| formula | symmetry | system | functional | remark | magnetic moment per atom [μB per atom] | experiment |
|---|---|---|---|---|---|---|
| MnSnTa2O8 | C2/m, No. 12 | collinear AFM, moments changing sign from one (110) plane to the next | vdW-DF-cx | - | 0.0 | - |
| MnCoPd3Pt3 | Pmm2 | +6.75% shear strain between [010] and [100] | LDA | - | 0.9 | - |
| Sr3HfMn2O9 | P4mm | -1.5% biaxial strain in the (001) plane | r2SCAN+rVV10 | - | 0.0 | - |
| VMoS2Se2 | P3m1, No. 156 | - | PBE+D3(BJ) | - | 0.1 | - |
| Co | Fm-3m, No. 225 | -1.5% uniaxial strain parallel to [110] | PW91 | - | 1.6 | unstrained Co (close-packed cubic, Fm-3m): saturation moment per atom = 1.7 μB |
| ZrVSe4 | Pc | -3.6% biaxial strain in the (001) plane, other dimensions held | HSE06 | - | 0.2 | - |
| TiVFe2 | P4/mmm, No. 123 | +3.6% uniaxial strain parallel to [001] | PBEsol | - | 0.2 | - |
| 2H-BaMnO3 | P63/mmc | at 1.5 GPa | PBEsol | not the ground state | 0.6 | - |
| MoCr3O8 | P2/m, No. 10 | - | PBE | - | 0.6 | - |
| Co2NiAg | F-43m, No. 216 | under 10 GPa pressure | PBE | - | 1.0 | - |
| MnAs | Pnma, No. 62 | ε_biax = -0.5% in the (001) plane | LDA | - | 0.9 | unstrained MnAs (P63/mmc): saturation moment per atom = 1.65 μB (0 K, absolute saturation) |
| NiS | Fm-3m | +1.5% uniaxial strain along [111] | PBE | - | 0.0 | - |
| Co2VSi | Fm-3m | - | WC | - | 0.7 | - |
| Na2LiNi3O6 | P-1, No. 2 | ε_biax = -4.5% in the (010) plane | r2SCAN | - | 0.2 | - |
| Co5Cu | P-62m | - | PBEsol | - | 1.4 | - |
| Ni | - | ε_biax = +1.5% in the (001) plane | PBEsol | - | 0.7 | unstrained Ni (Fm-3m): saturation moment per atom = 0.6043 μB |